Computed values

Calculations on monoclinic Al3GaIn2Sb5As [Cm] with optB88-vdW yield an energy of mixing from In2GaAl3Sb6 and In2GaAl3As6 in the Cm structure of 4.889 meV/atom. With DFT (r2SCAN), we obtain for a neutral Ga vacancy (next to 4 Sb) in triclinic Ga2In2AsSb3 [P1] (32-site supercell, all Δμ = 0 relative to the elemental phases) a formation energy of 2.45 eV. With DFT (PBE), we obtain for rhombohedral SnSi3 [R3m] a lattice constant a of 4.073 Å and a lattice constant c of 20.05 Å. With DFT (PBEsol), we obtain for tetragonal SiGe3 [P-4m2] an elastic Debye temperature of 395.4 K. With DFT (PBE), we obtain for a neutral Al antisite on the Cu site in tetragonal Al4CuRh [I422] (calculated in a cell of 24 atoms) a mean outward shift of the defect site's first shell of neighbours of 0.074 Å and a largest shift of a host atom of 0.123 Å. With DFT (PBE), we obtain for a tetragonal GaHf2(101) slab [I4/mcm] (6.2 Å thick layer) a density of states within about 0.2 eV of the Fermi level of 0.803 states/eV per atom. With DFT-LDA, we obtain for an In-for-Sn substitution in monoclinic SnSi5 [C2/m] (with 25% indium) a lattice constant a of 13.21 Å, a lattice constant b of 3.895 Å, a lattice constant c of 11.26 Å, a mean distance from the doped site to its 4 nearest neighbours of 2.531 Å and a change in volume per atom of -0.351 %. With r²SCAN+D3(BJ), we obtain for a sheet of WSTe [R3m] (1 layer) a cleavage energy of 0.53 J/m². With SevenNet-0 (machine-learned potential), we obtain for orthorhombic InAu3 [Pmmn] a formation energy of -0.13 eV per atom. Calculations on a 2D sheet of monoclinic SnZrTe4 [P2/m] (1-layer) with rev-vdW-DF2 yield a cleavage energy of 0.34 J/m². With DFT (PBE), we obtain for a L10 FePt(110) slab (7.6 Å thick layer) (remark: doubtful: it includes the strain energy of another functional's geometry) a surface energy of 2.16 J/m². Calculations on triclinic WTaCSi [P-1] ((001) biaxial strain ε_∥ = +1.2%, ordered-cell indexing) with PW91 yield a density of states within about 0.4 eV of the Fermi level of 0.409 states/eV per atom. Calculations on CsCl-type AgLi with r²SCAN+D3(BJ) (remark: doubtful: it includes the strain energy of another functional's geometry) yield a formation energy of -0.17 eV per atom. With DFT (PBEsol), we obtain for an Al-for-Ga substitution in rhombohedral SnGaCo3S2 [R-3m] (substituted fraction x = 1/4) a substitution energy of -0.35 eV. With DFT (PBE), we obtain for a Hg-for-Al substitution (next to 8 Al and 4 Ga) in orthorhombic Al3Ga [Cmmm] (substituted fraction x = 1/24) a density of states within about 0.4 eV of the Fermi level of 0.394 states/eV per atom. With DFT (PBEsol), we obtain for the neutral O self-interstitial in B1 ZnO (calculated in a cell of 32 atoms) a computed widest gap near the Fermi level of 0.843 eV and a computed gap between filled and empty levels of 0.843 eV. Measurements on undoped ZnO (hexagonal) find a band gap of 3.2 eV (300 K, direct). Calculations on a trigonal Cd2AsBr(11-20) slab [P3m1] (8.9 Å thick layer) with PBE+D3(BJ) yield an electron affinity of 4.15 eV. Calculations on a 2D sheet of monoclinic Sn2MgO3 [C2/m] (1-layer) with PBE+D3 yield an ionization potential of 4.59 eV. With DFT (PBEsol), we obtain for monoclinic InAg [C2/m] a formation energy of 0.00 eV per atom. Calculations on a neutral H interstitial in VF2 [P42/mnm] (under +0.5% of biaxial strain in the (001) plane, 24-atom cell) with DFT (PBE) yield a net spin moment of the cell of 23 μB and a largest spin moment on one atom of 3.066 μB. Calculations on an orthorhombic CuMg2(010) slab [Fddd] (4.5 Å thick layer) with DFT (r2SCAN) yield a work function of 3.65 eV. With DFT (PBEsol), we obtain for a Pb-for-Al substitution in cubic AlAgLi2 [F-43m] (substituted fraction x = 1/8) a lattice constant a of 6.279 Å, a mean distance from the doped site to its 8 nearest neighbours of 2.820 Å and a change in volume per atom of 2.628 %. With DFT (PBE), we obtain for a monoclinic Cu2Pt(100) slab [C2/m] (4.0 Å thick layer) a surface energy of 1.79 J/m². With DFT (PBEsol), we obtain for hexagonal Sn8GaAlIn2P4 [P-6m2] a volume of 23.4 Å³ per atom. Calculations on a 2D sheet of monoclinic CoFeP2S6 [C2] (2 ML) with hybrid DFT (HSE06) yield a largest spin moment on one atom of 3.512 μB. Calculations on a neutral Ti vacancy in rhombohedral TiNaO2 [R3m] (28-site supercell, all Δμ = 0 relative to the elemental phases) with DFT (PBEsol) yield a formation energy of 1.44 eV. Calculations on the (10-10) surface of ZrN [P63/mmc] (8.2 Å film) with DFT (PBE) (remark: doubtful: it includes the strain energy of another functional's geometry) yield a surface energy of 2.27 J/m². Calculations on a hexagonal AgCo(10-10) slab [P63/mmc] (6.9 Å thick layer) with DFT (PBEsol) yield a net magnetic moment of 0.86 μB per atom. With r²SCAN+rVV10, we obtain for a 2D sheet of orthorhombic Sn3PbO4 [Amm2] (1-layer) (remark: doubtful) an ionization potential of 5.64 eV. Calculations on a tetragonal Cr2Nb2CN(110) slab [P4mm] (4.3 Å thick layer) with DFT-LDA (remark: doubtful) yield a density of states within about 0.2 eV of the Fermi level of 0.593 states/eV per atom. Calculations on alpha-Ge with PW91 yield a volume of 23.9 Å³ per atom. When it is measured, the volume is 22.64 Å³/atom (298 K, diffraction). Calculations on a trigonal InLiTe2(11-20) slab [P3m1] (4.5 Å thick layer) with DFT (PBEsol) yield an ionization potential of 5.81 eV.